Calculated properties

Tl5Cu14Se10 (C2/m)
functional: DFT (r2SCAN)
computed E$_g$: 0.00 eV

Fe$_2$PtO$_6$ (Pnnm)
functional: r2SCAN+U
computed E$_g$: 0.00 eV

Ni$_7$(PO$_4$)$_6$ (C2/m)
functional: hybrid DFT (HSE06)
computed E$_g$: 0.88 eV

NaCuUS4 (P21/m)
functional: hybrid DFT (HSE06)
computed E$_g$: 0.00 eV

Cu3CoO6 (Cmmm)
functional: hybrid DFT (HSE06)
computed E$_g$: 0.16 eV

KCoSbF$_6$ (P3)
functional: hybrid DFT (HSE06)
computed E$_g$: 4.81 eV

Sr-åkermanite (Sr2MgSi2O7) (P-421m)
functional: hybrid DFT (HSE06)
computed E$_g$: 6.32 eV
experiment: optical gap 7.0 eV (roughly, between 10 K and room temperature, from the excitation spectra of Eu²⁺)

HgCdSe$_2$ (Cm)
functional: hybrid DFT (HSE06)
computed E$_g$: 0.64 eV

MgTe$_2$ (Pnnm)
functional: hybrid DFT (HSE06)
computed E$_g$: 1.40 eV

CaGeSeO$_6$ (P312)
functional: DFT (r2SCAN)
computed E$_g$: 3.59 eV

ScMgAgIn (F-43m)
functional: DFT (r2SCAN)
computed E$_g$: 0.00 eV

Pd$_5$Cu$_4$In (P4/mmm)
functional: DFT (r2SCAN)
computed E$_g$: 0.00 eV

Pd$_2$AuGa (P4/mmm)
functional: DFT (r2SCAN)
computed E$_g$: 0.00 eV

C$_9$H$_8$O$_2$S (P2$_1$)
functional: hybrid DFT (HSE06)
computed E$_g$: 4.28 eV

Sr$_2$Zn$_4$In$_3$Al (P$\bar{4}$m2)
functional: DFT (r2SCAN)
computed E$_g$: 0.00 eV

La$_5$Si$_3$N (I4/mcm)
functional: hybrid DFT (HSE06)
computed E$_g$: 0.00 eV